Simulation summary

Task: estimate the DFT (PBEsol) result for the (10-10) surface plane of HfTiGe (P-62m, #189) (film 6.1 angstroms in thickness).
Answer: surface formation energy 2.49 J/m2

Q: What does DFT (PBEsol) give for the (010) surface of MgCdSSe (Pm) (18.7 Å film)?
A: The surface formation energy is 0.46 J/m2.

Experimentally, RbVO3 (Pbcm) has a volume of 17.18 Å³/atom (diffraction).
Task: estimate the r2SCAN meta-GGA result for RbVO3 (Pbcm, #57).
Answer: volume 17.2 Å3/atom

Q: What does HISS give for PtAl2In2Ga (P-4m2)?
A: The theoretical bandgap is 0.00 eV.

Q: What does r2SCAN meta-GGA give for RbCdSbBr6 (P312)?
A: The formation energy per atom is -1.23 eV/atom.

Task: estimate the EV93 result for the Ti_{i}^0 defect in Ti3SiO8 (Cm, #8) (36-atom simulation cell).
Answer: cell spin magnetic moment 2.002 μ_B and maximum spin magnetic moment on a single atom 1.027 μ_B

Q: What does DFT (PBEsol) give for the Va_{Au}^0 defect (site 1 of 2) in Ba2Au3Cu (Fmmm, #69) (36-atom simulation cell, with respect to the elemental phases)?
A: The E_form is 1.22 eV.

Task: estimate the HISS result for the (110) surface plane of Sn5S6 (C2/m, #12) (film 11.8 angstroms in thickness) (remark: doubtful: the cells may differ in a second way, such as a distortion that only some of them made, so their differences needn't come from the stated change).
Answer: theoretical bandgap 1.65 eV

Task: estimate the PET-OMAD-S (machine-learned potential) result for Sn2Ge3SeTe4 (R3m, #160) (remark: without LO-TO splitting).
Answer: ω_max(Γ) 169 1/cm

Q: What does SevenNet-l3i5 (machine-learned potential) give for RbLiGeF6 (P312)?
A: The polycrystalline shear modulus in the Voigt-Reuss-Hill approximation is 14.04 GPa, the polycrystalline Young's modulus (Hill) is 36.22 GPa, the elastic stiffness coefficient c11 is 52.18 GPa, the elastic stiffness coefficient c12 is 21.66 GPa, the elastic stiffness coefficient c13 is 17.00 GPa and the elastic stiffness coefficient c33 is 44.31 GPa.

Q: What does DFT-LDA give for AmCl3 (P63/m, #176) (remark: doubtful)?
A: The density of states N(E) averaged over approximately EF ± 0.4 eV is 1.742 states/eV per atom and the spin polarization ratio near the Fermi energy is 100 %.

Q: What does r2SCAN meta-GGA give for the (010) surface plane of Ca2AgGaN (P21/m, #11) (film 5.4 angstroms in thickness)?
A: The ⟨dNN⟩ is 2.233 Å, the slab thickness between the outermost nuclei is 4.117 Å and the minimum distance between any two atoms is 1.861 Å.